First-principles data

LiSnAsTe (Pca21) / r²SCAN / cell volume per atom: 29.8 Å³ per atom
AuBiAs6P8 (Pnma) / r²SCAN / cell volume per atom: 23.9 Å³ per atom
Rb2TlSn3F9 (Amm2) / r²SCAN / cell volume per atom: 21.9 Å³ per atom
NaMoO3 (Pnma) / r²SCAN / cell volume per atom: 11.3 Å³ per atom
η-TiNi3 / r²SCAN / cell volume per atom: 11.4 Å³ per atom; vs measured: volume 11.67 Å³/atom (diffraction)
Li2NiAl3 (P-3m1) / r²SCAN / cell volume per atom: 13.0 Å³ per atom
tellurite (tellurium dioxide) / HSE06 / cell volume per atom: 16.6 Å³ per atom; vs measured: volume 15.36 Å³/atom (diffraction)
SrGa2IBr5 (P212121) / r2SCAN+rVV10 / cell volume per atom: 32.5 Å³ per atom
L-antimony(III) oxyfluoride / rev-vdW-DF2 / cell volume per atom: 16.8 Å³ per atom; vs measured: volume 16.62 Å³/atom (diffraction)
ZnZrO3 (zinc zirconate) (R3c) / r²SCAN / cell volume per atom: 11.7 Å³ per atom
Be2TaN3 (P-3m1) / r²SCAN / cell volume per atom: 9.2 Å³ per atom
AgCuI2 (P-4m2) / HSE06 / cell volume per atom: 32.1 Å³ per atom
Cu3Cl4 (I-42m) / B3LYP / cell volume per atom: 23.5 Å³ per atom
GeAsH (P3m1) / PBEsol / cell volume per atom: 20.2 Å³ per atom
PbBiTe (P-3m1) / r2SCAN+rVV10 / cell volume per atom: 36.3 Å³ per atom
BiSbO3 (P21/m) / r2SCAN+rVV10 / cell volume per atom: 17.1 Å³ per atom